Simulation summary

weberite-type Na2NiAlF7, +3.6% [100]/[001] shear strain | HSE | calculated band gap 6.33 eV
orthorhombic Pd3Zn3Al2 (Pmm2, no. 25), at p = 3 GPa | GGA-PBE | mean atomic volume 14.4 Å3/atom
InY2AlN4 (P3m1), -0.5% biaxial strain in the (0001) plane | HSE06@PBE | calculated band gap 2.11 eV
orthorhombic ordered Si0.5Ge0.25Sn0.25 (Pmm2, no. 25), -2.4% biaxial strain parallel to (001), zero out-of-plane strain | SevenNet-l3i5 (machine-learned potential) | strain energy 15.22 meV/atom | avg. in-plane stress (+ = tension) -4.369 GPa
tetragonal Ge2SiC (P-4m2, no. 115), +2% biaxial strain parallel to (001), zero out-of-plane strain | r²SCAN | DOS near E_F (about ±0.2 eV) 0.048 states/eV per atom
orthorhombic HfSi2O6 (C222, no. 21), +2% [010] uniaxial strain, lateral dimensions fixed | GGA-PBE | strain energy 2.934 meV/atom | uniaxial stress (+ tensile, − compressive) 2.733 GPa
ScRuFe2O6 (R3) | GGA-PBEsol | formation energy from the elements -1.84 eV per atom
orthorhombic SnPbGe2 (Pmm2, no. 25) | MACE-MPA-0 (machine-learned potential) | softest optical mode frequency at q = 0 (negative if unstable) 28.86 cm⁻¹
hexagonal HfSiC2 (P6_3mc, no. 186) | GGA-PBEsol | formation energy from the elements -0.03 eV per atom
KI (P63/mmc), at 2 GPa | GW (G0W0@PBE) | calculated band gap 6.03 eV; vs experiment: KI (Fm-3m) at ambient pressure: band gap = 6.3 eV (direct)
ScBiSb2Se2Te4, sheet, +3% uniaxial strain along a shortest lattice vector | GGA-PBE (remark: doubtful) | electron affinity χ 4.74 eV
orthorhombic ordered ZnSe0.2Te0.8 (Imm2, no. 44) | DFT-LDA | formation energy from the elements -0.30 eV per atom
CoPtSi4 (R-3m) | GGA-PBEsol | formation energy from the elements -0.54 eV per atom
monoclinic TiVO4 (Pc, no. 7), -0.75% [010] uniaxial strain | GGA-PBEsol | a-axis lattice constant 5.433 angstrom | length of lattice vector b 4.527 angstrom | lattice parameter c 5.416 angstrom | mass per unit volume 4.491 g/cm3 | average nearest-neighbor distance ⟨d_NN⟩ 1.851 angstrom | shortest Ti–X distance (X in the first shell) 1.852 angstrom
Na2Mn3P2Cl2 (C2/c) | GGA-PBEsol | mass per unit volume 3.568 g/cm3 | average nearest-neighbor distance ⟨d_NN⟩ 2.454 angstrom | a-axis lattice constant 5.553 angstrom | length of lattice vector b 24.57 angstrom | lattice parameter c 5.406 angstrom | conventional unit cell angle β 119.9 °
tetragonal Ba2NbSnO6 (P4/mmm, no. 123) | MACE-MPA-0 (machine-learned potential) (remark: without LO-TO splitting) | maximum zone-center phonon frequency (no LO-TO splitting) 497 cm⁻¹
Fe3RhN (Pm-3m) | GGA-PBE (remark: doubtful: the result may owe much to the strain of another method's geometry) | DOS near E_F (about ±0.2 eV) 1.183 states/eV per atom | spin polarization near the Fermi level -4.71 % | largest single-site spin moment (m_max) 2.103 Bohr magnetons
alpha-MnTe (P6_3/mmc, no. 194) | DFT-LDA (remark: not the ground state) | net magnetization 1.95 μ_B/atom
hexagonal ordered Zr0.5Ti0.5N (P-6m2, no. 187) | GGA-PBE | a-axis lattice constant 3.076 angstrom | lattice parameter c 5.313 angstrom | mass per unit volume 6.376 g/cm3 | average nearest-neighbor distance ⟨d_NN⟩ 2.198 angstrom
rhombohedral ordered Mg0.5Zn0.5SnO3 (R3, no. 146) | GGA-PBEsol | softest optical mode frequency at q = 0 (negative if unstable) 126.3 cm⁻¹
tetragonal CsInHf2O6 (P4/mmm, no. 123) | SevenNet-l3i5 (machine-learned potential) | mean atomic volume 14.3 Å3/atom
zinc-blende CdS (F-43m), -1% uniaxial strain along [001] | PBE+D3 | mean atomic volume 25.6 Å3/atom; vs experiment: unstrained CdS (F-43m): volume = 24.81 Å³/atom (diffraction)
orthorhombic ordered Zr0.5Ti0.5O2 (Cmmm, no. 65) | GGA-PBEsol (remark: without LO-TO splitting) | maximum zone-center phonon frequency (no LO-TO splitting) 784 cm⁻¹; vs experiment: Zr0.5Ti0.5O2 (zirconium titanate, Zr/Ti disordered, Pbcn): highest zone-centre phonon = 790 cm⁻¹ (powder, Raman spectroscopy)
NbMo3S3Se2Te3 (Pm), +2.25% uniaxial strain along [100] | optB88-vdW (remark: doubtful) | DOS near E_F (about ±0.4 eV) 0.281 states/eV per atom
BaSrAs4O12 (P2/m) | GGA-PBEsol | directional harmonic mean hole mass ⟨1/m_h*⟩⁻¹ 2.410 m_0
monoclinic Li2NiV2O7 (P2_1, no. 4) | PBE+U | a-axis lattice constant 5.354 angstrom | length of lattice vector b 8.586 angstrom | lattice parameter c 8.237 angstrom | conventional unit cell angle β 90.70 °
GeSiO4 (Pc), +1% uniaxial strain along [010] | GGA-PBE | calculated band gap 4.18 eV
monoclinic YSc4InN6 (Cm, no. 8) | PET-OMAD-S+D3(BJ) (machine-learned potential) | formation energy from the elements -1.77 eV per atom
hexagonal close-packed Cd | DFT-LDA | DOS near E_F (about ±0.2 eV) 0.208 states/eV per atom | free-carrier plasma energy averaged over all directions 8.265 eV | Drude plasma frequency for light polarized in the basal plane 7.907 eV | unscreened plasma frequency along c 8.939 eV | orientationally averaged ρλ figure of merit 11.71 10⁻¹⁶ Ω m² | in-plane ρλ product 12.37 10⁻¹⁶ Ω m²
RhIrO4 (Cmmm), +3.38% shear strain between [100] and [001] | GGA-PBE | DOS near E_F (about ±0.2 eV) 0.548 states/eV per atom | strain energy 4.565 meV/atom | shearing stress 3.993 GPa
rhombohedral SrMgI4 (R-3m, no. 166) | PET-MAD-S 1.6 (machine-learned potential) | softest optical mode frequency at q = 0 (negative if unstable) -146.0 cm⁻¹
hexagonal VWB4 (P-6m2, no. 187) | PET-OMat-S (machine-learned potential) | softest optical mode frequency at q = 0 (negative if unstable) 105.8 cm⁻¹